DFT results

BaCuScS3 (Cmcm), (130) surface by r²SCAN → γ_surf 0.5 J/m2
chalcopyrite AgInSe2 (I-42d) by HSE06 → calculated bandgap 0.9 eV; vs lab value: band gap = 1.23 eV (chalcopyrite)
FeSb2O4 (P4_2/mbc) by the RPA on the spins' coupling (on r²SCAN+U's orbitals) → FM stabilisation energy in the random-phase approximation (RPA) -17 meV per magnetic atom
Ag2Ga2Se3S (C2) by HSE06 → ΔE_f -0.6 eV/atom
V2SiO4 (Fd-3m) by r²SCAN+U → shear modulus 109 GPa, Young's modulus (Y) 277 GPa
Ti3GaAl2 (P4/mmm) by r²SCAN → net spin moment 0.0 Bohr magnetons per atom
Hf7N8 (P-1) by r²SCAN → bulk modulus B 250 GPa
KSbB2O6 (Cc) by r²SCAN → ΔE_f -2.2 eV/atom
CdAs2 (I4_122) by G0W0 from r²SCAN (with r²SCAN's spin-orbit coupling added) → calculated G0W0+SOC direct band gap 1.54 eV, calculated difference between the direct and fundamental band gaps (G0W0+SOC) 0.60 eV
Ti3Ge (I-4) by r²SCAN (remark: the magnetic order is undecided) → net spin moment 0.0 Bohr magnetons per atom
Ba3Sr4O7 (C2/m) by HSE06 → calculated E_g^dir 4.09 eV, density 5.51 g cm⁻³, formation energy with respect to competing phases 22 meV atom⁻¹
BaSi7P10 (P1) by diffusion Monte Carlo on cohesion (with LDA's fixed nodes) → DMC cohesive energy 4.15 eV/atom
Ag3SbTe3 (Pnma) by r²SCAN+D4 → shear modulus 9 GPa, Young's modulus (Y) 23 GPa
SrLaTe2 (R-3m) by r²SCAN → density 5.62 g cm⁻³, formation energy with respect to competing phases 42 meV atom⁻¹, atomization energy per atom 4.46 eV/atom, DOS at E_F 0.51 per eV per atom
MgSb2O6 (C2/m) by HSE06 → calculated bandgap 3.1 eV; vs lab value: MgSb2O6 (P42/mnm): band gap = 4.05 eV (powder, UV-vis diffuse reflectance)
GaSb by r²SCAN → shear modulus 35 GPa, Young's modulus (Y) 86 GPa; vs lab value: shear modulus = 34 GPa (polycrystal, 298 K), Young's modulus = 85 GPa (polycrystal, 298 K)